First-principles data

When smithsonite (zinc carbonate) is calculated with DFT-PBE, the calculated minimum direct band gap is 4.920 eV.

We ran DFT-r2SCAN on a 2D form of In5GaS6 and found that its calculated minimum direct band gap is 2.291 eV.

We ran DFT-PBE on TiVO3 (R3c) (biaxial ε∥ = +2%, (10-10) plane) and found that its calculated minimum direct band gap is 0.533 eV.

When BaTeSe (Fmmm) (biaxial ε∥ = -0.5%, (010) plane) is calculated with HSE06@PBE, the calculated minimum direct band gap is 1.902 eV.

We ran GW (G0W0@PBE) on ZnO (zinc(II) oxide) (P6_3/mmc) and found that its calculated minimum direct band gap is 1.913 eV. Measurements on ZnO (P63mc) find a band gap of 3.4 eV (298 K).

We ran PBE0@PBE on Tl3AsSe3 (thallium arsenic selenide) (R3m) and found that its calculated minimum direct band gap is 1.891 eV. Experimentally, it has a band gap of 1.3 eV.

When epsilon-iron monosilicide (P2_13) is calculated with WC, the calculated minimum direct band gap is 0.167 eV. When it is measured, the smallest direct gap is 0.07 eV (cubic FeSi (B20), single crystal, 7 K, spectroscopic ellipsometry).

We ran DFT-PBE on 24R-silicon carbide (R3m) and found that its calculated minimum direct band gap is 2.836 eV. As measured, SiC (cubic, F-43m) has a smallest direct gap of 6.0 eV (300 K).

When SnO2 (stannic oxide) (P3_121) (biaxial ε∥ = +1%, (10-10) plane) is calculated with PBE0, the calculated minimum direct band gap is 4.162 eV. Measurements on SnO2 (P42/mnm) find a band gap of 3.7 eV (n-type).

We ran DFT-PBEsol on ZrHfO4 (Pnc2) (at the lattice parameters of ZrTiO4) and found that its calculated minimum direct band gap is 4.504 eV.

When cubic LAO (6 GPa) is calculated with DFT-HSE06, the calculated minimum direct band gap is 5.104 eV. As measured, LaAlO3 (R-3c) at ambient pressure has a band gap of 5.6 eV (single crystal, optical measurement).

When Pb3SSeTe (P3m1) is calculated with r²SCAN+rVV10, the calculated minimum direct band gap is 0.741 eV.

We ran HSE06@PBE on tetragonal yttrium oxychloride (+4.5% equibiaxial strain in (110), other strain components zero) and found that its calculated minimum direct band gap is 6.447 eV.

When YIn2GaN4 (Cm) is calculated with HSE06@PBE, the calculated minimum direct band gap is 1.391 eV.

When PbCaTi2O6 (I-42m) is calculated with SCAN, the calculated minimum direct band gap is 2.284 eV.

We ran PBE+U on ZrGeO4 (zirconium germanate) (Pmn2_1) and found that its calculated minimum direct band gap is 1.593 eV.

When Al6P5As (P3m1) (-1% biaxial strain in the (0001) plane) is calculated with WC, the calculated minimum direct band gap is 2.076 eV.

When PbSnO3 (lead metastannate) (Amm2) is calculated with GW (G0W0@PBE), the calculated minimum direct band gap is 3.481 eV. Experimentally, PbSnO3 (Fd-3m) has a band gap of 2.8 eV (powder, UV-vis diffuse reflectance).

We ran DFT-PBEsol on Sc2AlN3 (P-3m1) (uniaxially strained by -0.8% along [0001]) and found that its calculated minimum direct band gap is 1.715 eV.

When BSbO4 (P3_121) is calculated with PBEsol+D3, the calculated minimum direct band gap is 2.162 eV.

When WSSe (Cm) (biaxial ε∥ = -1.6%, (100) plane) is calculated with GFN1-xTB (tight binding), the calculated minimum direct band gap is 1.499 eV. Experiment gives WSSe (alloy, P63/mmc) an optical gap of 1.77 eV (1 layer, micro-photoluminescence peak).

We ran B3LYP on Ba3WS6 (Fm-3m) (4.5 GPa) and found that its calculated minimum direct band gap is 1.148 eV.

We ran DFT-PBE on Ta2O5 (tantala) (Cmmm) and found that its calculated minimum direct band gap is 2.944 eV. When Ta2O5 (Amm2) is measured, the band gap is 4.0 eV (powder, diffuse reflectance).

When In3GaSe3S (P3m1) (+2% biaxial strain in the (0001) plane) is calculated with DFT (LDA) (remark: doubtful: the gap is so narrow that the bands may be crossed or inverted), the calculated minimum direct band gap is 0.181 eV.

We ran PBE0@PBE on Pb2ZrSnO6 (Amm2) and found that its calculated minimum direct band gap is 4.322 eV.

We ran PBE0@PBE on MgZnSn2O6 (R3) (biaxial ε∥ = -0.75%, (0001) plane) and found that its calculated minimum direct band gap is 4.728 eV.

We ran B3LYP on cubic cadmium selenide (F-43m) (uniaxially strained by -1.5% along [001]) and found that its calculated minimum direct band gap is 1.519 eV. In the lab, unstrained CdSe (zincblende, F-43m) shows a band gap of 1.7 eV (300 K).

We ran HSE06@PBE on YLuSi2O7 (C2/m) (biaxial ε∥ = -1%, (100) plane) and found that its calculated minimum direct band gap is 6.733 eV.

When LaYAl2O6 (R32) (uniaxially strained by -2% along [0001]) is calculated with DFT-PBE, the calculated minimum direct band gap is 4.596 eV.

When perovskite calcium titanium oxide (Pnma) is calculated with mBJ, the calculated minimum direct band gap is 3.389 eV. Measurements on CaTiO3 (Pnma) find a smallest direct gap of 3.5 eV (orthorhombic perovskite, Gamma-Gamma, approximate).

When InGaS2 (P-6m2) (at the lattice parameters of InGaSe2) is calculated with PBEsol+D3, the calculated minimum direct band gap is 0.496 eV.

When CuAuRe2O8 (I-4) (at the lattice parameters of NaAuRe2O8) is calculated with AM05, the calculated minimum direct band gap is 0.606 eV.